First-principles data

AgInW2O8 (space group I-4) by MACE-MPA-0 (machine-learned potential) -> V/N 12.9 Å3/atom; vs measured: AgInW2O8 (P2/c): volume 12.95 Å³/atom (diffraction)
HfVN₂ (space group #187), -1.2% biaxial strain in the (0001) plane by PET-OMat-S (machine-learned potential) -> V/N 10.0 Å3/atom
Sc₃Al₂N₅ (space group #12) by PET-OMAD-S (machine-learned potential) -> V/N 10.1 Å3/atom
AgCu₂Au (space group #156), +2.4% biaxial strain in the (10-10) plane by revPBE -> V/N 16.0 Å3/atom
Mg₂SiO₄ (space group #55), at 7.5 GPa by rigid-ion Morse (force field) -> V/N 9.0 Å3/atom; vs measured: Mg2SiO4 (Pnma) at ambient pressure: volume 10.34 Å³/atom (diffraction)
Nb₂InC MAX phase (space group #194), +1.5% biaxial strain in the (11-20) plane by r²SCAN -> V/N 16.2 Å3/atom
WN (space group #139), +1.2% biaxial strain in the (001) plane by PET-OMAD-S (machine-learned potential) -> V/N 11.7 Å3/atom; vs measured: unstrained WN (P-6m2): volume 10.23 Å³/atom (diffraction)
cubic CsPbBr3 (space group Pm-3m), -1.6% uniaxial strain along [111] by GGA-PBEsol -> V/N 40.5 Å3/atom; vs measured: unstrained CsPbBr3 (Pm-3m): volume 40.45 Å³/atom (diffraction)